When Pb7S5Se2 [C2/m] (+1.5% (001) biaxial strain) is calculated with HSE06, the atomic volume is 27.8 Å³ per atom. We ran r2SCAN on B2SbAs [Cm] (+2% [100] uniaxial strain) and found that its atomic volume is 16.1 Å³ per atom. When La3ZnO [Pm-3m] is calculated with r2SCAN, the atomic volume is 25.3 Å³ per atom. When Li2CdSn [Fm-3m] is calculated with LDA, the atomic volume is 17.1 Å³ per atom. When Hf4Pd2AgAu5 [I4mm] (I4mm order with 40% unlike pairs) is calculated with MACE-MPA-0 (machine-learned potential), the atomic volume is 18.2 Å³ per atom. When AgAlSiSe4 [I-4] is calculated with PBEsol, the atomic volume is 23.7 Å³ per atom. When IrRuO3 [Pm-3m] is calculated with rev-vdW-DF2 (remark: doubtful), the atomic volume is 11.3 Å³ per atom. When Bi2AsTe [R-3m] is calculated with r2SCAN, the atomic volume is 30.1 Å³ per atom. When Ti4MnAg3 [P4/mmm] is calculated with r2SCAN, the atomic volume is 16.2 Å³ per atom. We ran PET-OMat-S (machine-learned potential) on ScVTa2O8 [P2] and found that its atomic volume is 11.7 Å³ per atom. We ran BEEF-vdW on PdNi3B2 [Fmm2] (+2% [100] uniaxial strain) and found that its atomic volume is 9.8 Å³ per atom. When C6F2N4S2 [P21/c] (6 GPa) is calculated with HSE06+D3, the atomic volume is 11.4 Å³ per atom. When YTi2N3 [I4/mmm] is calculated with r2SCAN, the atomic volume is 11.3 Å³ per atom. When Cd2InVAs4 [I-4] (+1.5% biaxial strain in the (001) plane) is calculated with r2SCAN, the atomic volume is 26.5 Å³ per atom. When CdMg4S3Te2 [Imm2] is calculated with PBEsol, the atomic volume is 26.7 Å³ per atom. When sudburyite (palladium monoantimonide) [P63/mmc] is calculated with PET-MAD-S 1.6 (machine-learned potential), the atomic volume is 20.8 Å³ per atom. In the lab, it shows a volume of 20.10 Å³/atom (diffraction).